Calculated properties

With GGA-PBE, we obtain for cubic cobalt(II) oxide [Fm-3m] a volume of 9 Å³ per atom. Measurements on it find a volume of 9.65 Å³/atom (diffraction).
With HSEsol, we obtain for ruthenium dioxide [Pa-3] an energy of formation of -1.0 eV per atom. Experiment gives RuO2 (tetragonal, P42/mnm) a formation enthalpy of -305 kJ/mol (298 K).
With BEEF-vdW, we obtain for Br1 Cd1 Hg1 S1 [Cmmm] an energy of formation of -0.2 eV per atom.
Calculations on perovskite ytterbium ferrite with revPBE yield a lattice constant a of 5.765 Å, a lattice constant b of 7.469 Å and a lattice constant c of 5.278 Å. As measured, YbFeO3 (Pnma) has a = 5.557, b = 7.57, c = 5.233 Å (diffraction, on the paper's own axes).
Calculations on Cs2 Hg3 I8 [Cm] with r2SCANh yield a calculated band gap of 2.7 eV.
With revPBE, we obtain for jamesonite Pb4FeSb6S14 (remark: it relaxed far from the starting structure) a volume of 28 Å³ per atom. As measured, it has a volume of 23.81 Å³/atom (diffraction).
Calculations on thallium bismuth telluride [R-3m] with GGA-PBEsol yield a volume of 34 Å³ per atom.
Calculations on B1 rubidium chloride with vdW-DF-cx yield a calculated least direct gap of 5.09 eV. As measured, RbCl (Fm-3m) has a band gap of 8.29 eV.
With GGA-PBEsol, we obtain for pyrite-type nickel diselenide [Pa-3] a spin moment of Ni of 0.00 μB.
Calculations on β-HfB2O5 with r2SCAN+D3 yield an isotropic shear modulus of 150 GPa, an isotropic Young's modulus of 373 GPa, an isotropic Poisson's ratio of 0.244, an elastic constant C11 of 425 GPa, an elastic constant C12 of 148 GPa and an elastic constant C13 of 112 GPa.
Calculations on mixed-valence perovskite CsAuI3 (lattice parameters and atomic positions from r2SCAN+rVV10) with G₀W₀@r2SCAN yield a calculated band gap of 0.9 eV. When it is measured, the band gap is 1.31 eV.
With r2SCAN+rVV10, we obtain for iron(II) bromide [P-3m1] a volume of 25 Å³ per atom. Experimentally, it has a volume of 25.63 Å³/atom (293 K, diffraction).
Calculations on Ba1 Co1 F4 [Cmc21] with HSE yield a calculated band gap of 5.2 eV.
With HSEsol, we obtain for thorium monosilicide [Pnma] an energy of formation of -0.8 eV per atom. When it is measured, the formation enthalpy is -126 kJ/mol, or -0.653 eV/atom (298 K).
With r2SCAN+D4, we obtain for Ce6 S17 Si4 [P-1] an energy of formation of -1.7 eV per atom.
Calculations on trirutile zinc tantalate with HSE yield a lattice constant a of 4.744 Å and a lattice constant c of 9.191 Å.